rigid-ion Morse (force field) predicts that baddeleyite (zirconium(IV) oxide) has a volume of 12 Å³/atom. Experimentally, it has a volume of 11.73 Å³/atom (298 K, diffraction).

MACE-MPA-0 (machine-learned potential) gives lanthanum scandium oxide (C2/m) (-1% biaxial strain in the (100) plane) an energy relative to the unstrained cell of 2.015 meV/atom and a mean in-plane stress, positive in tension of -1.973 GPa.

PBE predicts that beta-NaS (P63/mmc) (+1.5% biaxial strain in the (11-20) plane) has an electron effective mass of 0.47 m_e.

PET-OMat-S (machine-learned potential) gives GeMg₂Se₃ (P3̄m1) a volume of 22 Å³/atom.